With r2SCAN, we obtain for KY(TeO3)2 [Pnma] a lattice constant a of 13.617 Å, a lattice constant b of 6.013 Å and a lattice constant c of 8.601 Å. In experiments on it, a = 13.563, b = 5.991, c = 8.56 Å (298 K, diffraction, on the paper's own axes).